Li2TaNbO6 [R3], -2.25% biaxial strain in the (11-20) plane
functional: HSE06@PBE
theoretical direct gap Eg,dir: 5.573 eV

lead scandium niobium oxide Pb2ScNbO6 [P4/mmm], on the lattice of Ca2ScNbO6
functional: revPBE
theoretical direct gap Eg,dir: 1.351 eV
expt.: unstrained Pb2ScNbO6 (alloy, Pm-3m): band gap 3.2 eV (optical absorption edge)

YLuO3 [Pm-3m]
functional: GGA-PBE
theoretical direct gap Eg,dir: 0.888 eV

rutile GeO2, -1.6% uniaxial strain along [100]
functional: HSE06@PBE
theoretical direct gap Eg,dir: 3.014 eV
expt.: unstrained GeO2 (rutile, P42/mnm): band gap 4.68 eV

ordered In0.5Ga0.5N [Cm]
functional: PBE0@PBE
theoretical direct gap Eg,dir: 2.122 eV
expt.: In0.5Ga0.5N (alloy, wurtzite, P63mc): band gap 1.75 eV (film, 295 K, optical absorption)

tantalum tin titanium oxide Ta2SnTiO8 [I-42m]
functional: r²SCAN+rVV10
theoretical direct gap Eg,dir: 0.422 eV

CsGeI3 [R3m]
functional: mBJ
theoretical direct gap Eg,dir: 0.597 eV
expt.: band gap 1.6 eV

SiO2 [Ima2], +2.25% biaxial strain in the (100) plane, other dimensions held
functional: HSE06@PBE
theoretical direct gap Eg,dir: 7.380 eV
expt.: unstrained SiO2 (P42/mnm): optical gap 8.75 eV (single crystal, 290 K, optical absorption threshold)

LiNbO3-type MgSiO3
functional: GW (G₀W₀@PBEsol)
theoretical direct gap Eg,dir: 7.810 eV
expt.: MgSiO3 (enstatite, Pbca): band gap 8.8 eV (300 K, normal-incidence specular reflectance)

InGa3P4 [R3m]
functional: GW (G₀W₀@PBE)
theoretical direct gap Eg,dir: 1.682 eV

ordered Si0.5Ge0.5 [R-3m]
functional: DFT-LDA
theoretical direct gap Eg,dir: 0.483 eV

ordered SnSe1.25S0.75 [Cm]
functional: HSE06@PBE
theoretical direct gap Eg,dir: 1.049 eV

titanium zirconium sulfide TiZr2S6, two-dimensional crystal, -2.4% uniaxial strain in its plane, at right angles to a shortest lattice vector
functional: HSE03
theoretical direct gap Eg,dir: 1.146 eV

NbOI2, two-dimensional crystal
functional: HSE
theoretical direct gap Eg,dir: 1.975 eV

ordered ZrS1.5Se0.5, two-dimensional crystal
functional: HSE
theoretical direct gap Eg,dir: 1.917 eV

lead zinc selenide PbZnSe2 [R3m]
functional: HSE06@PBE
theoretical direct gap Eg,dir: 1.893 eV

Mg6S4TeSe [P3], -1.2% biaxial strain in the (0001) plane
functional: PBE0@PBE
theoretical direct gap Eg,dir: 4.300 eV

h-BN [P63/mmc], +1% uniaxial strain along [1-100]
functional: rev-vdW-DF2
theoretical direct gap Eg,dir: 3.483 eV
expt.: BN (hexagonal (layered), P63/mmc): smallest direct gap 6.42 eV (film, 300 K, photocurrent excitation spectroscopy)

PbSi5C4Ge2 [R3]
functional: DFT-LDA
remark: doubtful: the gap is so narrow that the bands may be crossed or inverted
theoretical direct gap Eg,dir: 0.273 eV

yttrium lead niobium oxide YPb2NbO6 [P4/mmm], on the lattice of ScPb2NbO6
functional: GGA-PBE
theoretical direct gap Eg,dir: 0.750 eV

HfO2 [Pca21]
functional: HSEsol
theoretical direct gap Eg,dir: 6.266 eV
expt.: HfO2 (monoclinic, P21/c): smallest direct gap 5.61 eV (powder, 300 K, diffuse reflectance)

WMoO6 [P21/m], +3% biaxial strain in the (001) plane
functional: HSE06@PBE
theoretical direct gap Eg,dir: 1.724 eV

lithium fluoride LiF [Fm-3m]
functional: GGA-PBE
theoretical direct gap Eg,dir: 8.883 eV
expt.: band gap 14.2 eV (single crystal, direct)

magnesium cobalt oxide MgCo2O4 [Pmmn]
functional: r²SCANh
theoretical direct gap Eg,dir: 2.903 eV